[PET-OMat-S (machine-learned potential)] Au2CdSiS4 in Pmn21: average volume per atom = 24.4 A^3/atom
[DFT (PBEsol)] SrYLuF8 in C2/c: average volume per atom = 12.8 A^3/atom
[r²SCAN+D4] C4H6N4O4 in R-3: average volume per atom = 9.0 A^3/atom; vs experiment: volume 9.41 Å³/atom (293 K, diffraction)
[DFT (r2SCAN)] SrCaMg2Ag4 in Pmm2, ε_biax = +2.4% in the (010) plane: average volume per atom = 25.2 A^3/atom
[DFT (r2SCAN)] KMg4Bi3 in P4/mmm: average volume per atom = 32.0 A^3/atom
[hybrid DFT (HSE06)] HfMo3N2 in P4mm: average volume per atom = 12.3 A^3/atom
[DFT (PBEsol)] Hg3Cu7 in C2/m, -1.5% uniaxial strain along [001]: average volume per atom = 14.0 A^3/atom
[r²SCAN+D3(BJ)] CH2ClI in Pna21, 4 GPa: average volume per atom = 15.6 A^3/atom; vs experiment: CH2ClI (Pna21) at ambient pressure: volume 20.71 Å³/atom (180 K, diffraction)
[r²SCAN+D3(BJ)] Kr in Fm-3m: average volume per atom = 46.3 A^3/atom
[DFT (PBEsol)] LuBiO2 in R-3m: average volume per atom = 17.3 A^3/atom
[EAM (force field)] Mo3Co3Cu in R3m, 12 GPa: average volume per atom = 12.8 A^3/atom
[rev-vdW-DF2] TiPtTe4 in P2/m: average volume per atom = 26.6 A^3/atom
[hybrid DFT (HSE06)] Bi-IV: average volume per atom = 31.6 A^3/atom; vs experiment: Bi (R-3m): volume 34.99 Å³/atom (4 K, diffraction)
[hybrid DFT (HSE06)] NbMo2Ge2Si4 in Fmm2: average volume per atom = 14.2 A^3/atom
[DFT (PBEsol)] K2SnF6 in P-3m1: average volume per atom = 15.4 A^3/atom
[SevenNet-l3i5 (machine-learned potential)] Ru2HfGe2 in I4/mmm: average volume per atom = 16.8 A^3/atom
[hybrid DFT (HSE06)] V4Pt in Fmmm, 12 GPa: average volume per atom = 12.9 A^3/atom
[DFT (PBEsol)] Ba3ZnP2O in P4/mmm, at 1.5 GPa: average volume per atom = 29.0 A^3/atom
[DFT (PBEsol)] oP10-FeB4, +2% [010] uniaxial strain: average volume per atom = 7.1 A^3/atom; vs experiment: unstrained FeB4 (Pnnm): volume 7.28 Å³/atom (diffraction)
[DFT (PBEsol)] Ag2Se3 in Immm: average volume per atom = 21.8 A^3/atom
[DFT (r2SCAN)] K2ScAlF4Cl4 in I4/mmm: average volume per atom = 20.2 A^3/atom
[DFT (PBEsol)] FePdS2 in P-6m2, at 8 GPa: average volume per atom = 13.8 A^3/atom
[optB88-vdW] Pd2Te3 in R-3m: average volume per atom = 24.9 A^3/atom
[MACE-MPA-0+D3(BJ) (machine-learned potential)] SiSe2 in P-3m1, -2% uniaxial strain along [11-20]: average volume per atom = 20.5 A^3/atom; vs experiment: unstrained SiSe2 (Ibam): volume 28.28 Å³/atom (diffraction)